Simulation summary

tetragonal TaTiMoPd (P4mm) (+1.5% shear deformation between [100] and [001]) was studied in PBEsol+SOC, where its DOS near E_F (about ±0.2 eV) equals 0.805 states/eV per atom and its mean carrier speed at the Fermi energy equals 3.255 10⁵ m/s.
trigonal BaHfNb2O8 (P-3m1) was studied in DFT-PBEsol (remark: doubtful), where its directionally averaged hole effective mass (harmonic mean) equals 2.988 m_e.
Within DFT (r2SCAN), La3BiSe2 (P-3m1) (at 0.5 GPa) is found to have a DOS near E_F (about ±0.2 eV) of 0.477 states/eV per atom.
Within DFT-PBEsol, monoclinic NaHSe (P21/m) is found to have a K_0 of 20 GPa.
tetragonal Cd4ZnSe5 (I-4) (-3.6% (001) biaxial strain) was studied in SCAN0, where its calculated minimum vertical band gap equals 2.374 eV.
Within DFT-PBEsol, orthorhombic DyRu2BP (Cmcm) (-1.5% (001) biaxial strain) is found to have a largest Ru–ligand distance in the first coordination shell of 1.904 Å and a relative change in the (001) interplanar spacing of 1.318 %.
Within DFT (r2SCAN), trigonal Ba3SrZn3Cl14 (P31m) is found to have a mean atomic volume of 25.7 Å3/atom.
In experiments on GeO2 (P42/mnm), the volume is 9.26 Å³/atom (diffraction). Within DFT (LDA), tetragonal GeO2 (I41/amd) is found to have a mean atomic volume of 10.5 Å3/atom.
Within PBEsol+DMFT, monoclinic Rh2Ni (C2/m) (keeping the Co2Ni lattice) is found to have a largest screened d-shell local moment in the paramagnetic phase of 0.183 Bohr magnetons, a highest instantaneous on-site magnetic moment of the d electrons of 1.266 Bohr magnetons and a ratio of the quasiparticle effective mass to the band mass of 1.373.
tetragonal V3CrC4 (P4/mmm) was studied in HSEsol, where its mean atomic volume equals 8.4 Å3/atom.
Within DFT (LDA), La3Ni2S6 (I4/mmm) is found to have a DOS near E_F (about ±0.4 eV) of 0.626 states/eV per atom.
Within vdW-DF3-opt2, PbCdSe2 (Pmmn) (remark: doubtful: the gap is so narrow that the bands may be inverted) is found to have a directionally averaged hole effective mass (harmonic mean) of 0.220 m_e.
Within hybrid DFT (HSE06), tetragonal KAlSe2 (I4/mcm) (-2.4% (001) biaxial strain) is found to have a mean atomic volume of 25.4 Å3/atom.
Within DFT-PBEsol, monoclinic Hg3Pb2S2Te3 (Cm) (keeping the Cd2Hg3S2Te3 lattice) (remark: doubtful: the gap is so narrow that the bands may be inverted) is found to have a directionally averaged hole effective mass (harmonic mean) of 0.277 m_e.
rhombohedral Sn4CdSe2Te3 (R3m) was studied in AM05 (remark: doubtful: the gap is so narrow that the bands may be crossed or inverted), where its calculated band gap E_g equals 0.14 eV.
Within DFT (r2SCAN), orthorhombic Al2B3As3Sb2 (Imm2) is found to have a formation enthalpy of 0.11 eV/atom.
In experiments on IrSbTe (pyrite type, P213), the density is 11.2 g/cm³ (298 K, ordered, X-ray density). orthorhombic IrSbTe (Pmn21) was studied in DFT (r2SCAN), where its length of lattice vector a equals 4.071 Å, its unit cell dimension b equals 5.319 Å, its c-axis lattice parameter equals 6.436 Å, its mass density equals 10.52 g/cc and its ⟨d_NN⟩ equals 2.637 Å.
tetragonal BaMg2LaCo (P4/mmm) was studied in N12-SX, where its calculated band gap E_g equals 0.00 eV.
Measurements on LiGaTe2 (I-42d) find a band gap of 2.41 eV. Within HSE06@PBE, chalcopyrite LiGaTe2 (I-42d) is found to have a calculated band gap E_g of 2.39 eV.
Experimentally, unstrained Ru (hexagonal, P63/mmc) has a band gap of 0 eV (a metal, no gap). hcp Ru (under uniaxial strain of +1.5% in the [11-20] direction) was studied in DFT (LDA), where its calculated band gap E_g equals 0.00 eV.
rhombohedral Sc2TeSe (R3m) (R3m configuration, 55% heteroatomic pairs) was studied in DFT (r2SCAN), where its mean atomic volume equals 22.9 Å3/atom.
A nanosheet of USbAsO6 (in-plane ε_xx = ε_yy = +3%) was studied in hybrid DFT (HSE06) (remark: doubtful), where its elastic strain energy equals 9.617 meV atom⁻¹.
Within DFT (r2SCAN), WFe2Pt (I-4m2) (remark: doubtful) is found to have a mean atomic volume of 13.5 Å3/atom.
Within rVV10, monoclinic C8H6N2S6 (P21/c) (P = 1 GPa) is found to have a directionally averaged hole effective mass (harmonic mean) of 0.874 m_e.
B8 AlAs (under uniaxial strain of +2% in the [0001] direction) was studied in MACE-MPA-0 (machine-learned potential), where its elastic strain energy equals 2.548 meV atom⁻¹ and its longitudinal stress in uniaxial tension (+) or compression (−) equals 2.225 GPa.
Within EAM (force field), monoclinic Co2Cu3Fe3 (Pm) is found to have a modulus of rigidity (Hill average) of 44.93 GPa, a polycrystalline Young's modulus (Hill) of 121.3 GPa, a Poisson's ratio ν_H in the Hill approximation of 0.350, an aggregate compressional wave velocity V_P of 4.795 km s⁻¹, an isotropic aggregate V_S of 2.305 km s⁻¹ and an elastic Debye temperature θ_D of 340.0 K.
In experiments on TiNi (phase not stated), the band gap is 0 eV (metallic, no gap). rhombohedral TiNi (R-3m) was studied in hybrid DFT (HSE06), where its calculated band gap E_g equals 0.00 eV.
monoclinic C8H8Br4 (P21/c) (+2.25% (001) biaxial strain, out-of-plane dimension fixed) was studied in DFT (LDA), where its calculated minimum vertical band gap equals 3.381 eV.
trigonal AgAlSe2 (P3m1) was studied in DFT-PBEsol, where its formation enthalpy equals -0.53 eV/atom.
Within BEEF-vdW, tetragonal Ca3PBrCl2 (P4/mmm) is found to have a C33 of 90.39 GPa, a C44 of 21.12 GPa, a Poisson's ratio ν_H in the Hill approximation of 0.219, an aggregate compressional wave velocity V_P of 5.302 km s⁻¹, an isotropic aggregate V_S of 3.179 km s⁻¹ and an elastic Debye temperature θ_D of 344.6 K.
Within DFT-PBEsol, orthorhombic Ru8GaGe2 (Immm) is found to have a formation enthalpy of 0.10 eV/atom.
Within AM05, tetragonal Rb3RhO4 (I4/mmm) is found to have a magnetic moment of 0.25 μB per atom.